Calculated properties

Task: estimate the DFT (PBEsol) result for GeSiC2 [R3m, no. 160] (pressurized to 20 GPa).
Answer: cell volume per atom 10.5 A^3/atom

Task: estimate the DFT (PBEsol) result for AlBiO4 [Cmmm, no. 65].
Answer: cell volume per atom 11.2 A^3/atom

Experiment gives NiZr2 (I4/mcm) a volume of 18.47 Å³/atom (diffraction).
Q: What does MS-PBEl give for C16 NiZr2 [I4/mcm, no. 140]?
A: The cell volume per atom is 18.2 A^3/atom.

Q: What does optPBE-vdW give for ZrSSe [P21/m, no. 11] (ε_biax = +0.75% in the (100) plane)?
A: The cell volume per atom is 25.6 A^3/atom.

Q: What does DFT-LDA give for CsLi2P [Pmmn, no. 59]?
A: The cell volume per atom is 23.3 A^3/atom.

Q: What does MACE-MPA-0 (machine-learned potential) give for LaTi2CoIr [Cmcm, no. 63]?
A: The cell volume per atom is 19.0 A^3/atom.

Task: estimate the DFT (PBEsol) result for Pb4SeTe3 [P4/mmm, no. 123].
Answer: cell volume per atom 32.3 A^3/atom

Q: What does r2SCAN meta-GGA give for Hf2Mo [I4/mmm, no. 139]?
A: The cell volume per atom is 19.8 A^3/atom.

Task: estimate the r2SCAN meta-GGA result for Rb2Cu2HfS4 [C222].
Answer: cell volume per atom 24.2 A^3/atom

In experiments on SiO2 (C2221) at ambient pressure, the volume is 15.08 Å³/atom (diffraction).
Task: estimate the PET-OMAD-S (machine-learned potential) result for SiO2 [C2221] (at 6 GPa).
Answer: cell volume per atom 12.4 A^3/atom

Experimentally, ZrTe (P-6m2) has a volume of 23.68 Å³/atom (diffraction).
Q: What does N12-SX give for ZrTe [P-6m2]?
A: The cell volume per atom is 23.5 A^3/atom.

Q: What does DFT (PBEsol) give for CaMg2PdPt [Cmcm, no. 63]?
A: The cell volume per atom is 20.3 A^3/atom.